DFT results

At the hybrid DFT (HSE06) level, As3Cs6In [No. 11] shows a computed energy gap of 1.40 eV.
At the an optimally tuned hybrid with spin-orbit coupling level, Bi7O18Ta3 [No. 1] shows a computed energy gap of 3.49 eV.
Measurements on Bi12GeO20 (I23) find a band gap of 3.25 eV (photoconductivity). At the hybrid DFT (HSE06) level, Bi12GeO20 [I23] shows a computed energy gap of 3.62 eV.
According to DFT (r2SCAN), CoMn6Ru [No. 123] has a computed energy gap of 0.00 eV.
According to hybrid DFT (HSE06), α-trilithium hexahydroaluminate has a computed energy gap of 4.70 eV.
According to hybrid DFT (HSE06), AsPSnZn [No. 24] has a computed energy gap of 1.20 eV.
According to DFT (r2SCAN), half-Heusler PdSnTi has a computed energy gap of 0.55 eV.
According to hybrid DFT (HSE06), Cl4MgNa2 [No. 55] has a computed energy gap of 6.40 eV.
At the DFT (r2SCAN) level, As2CsCu3K2 [No. 166] shows a computed energy gap of 1.33 eV.
According to hybrid DFT (HSE06), ZnIrF6 [R-3] has a computed energy gap of 2.10 eV.
At the DFT (r2SCAN) level, CoGa3Tm [No. 62] (remark: 4f levels left out) shows a computed energy gap of 0.00 eV.
When Ga2Te5 (I4/m) is measured, the smallest direct gap is 1.36 eV (film, optical absorption corrected for scattering). At the hybrid DFT (HSE06) level, digallium pentatelluride [No. 87] shows a computed energy gap of 1.51 eV.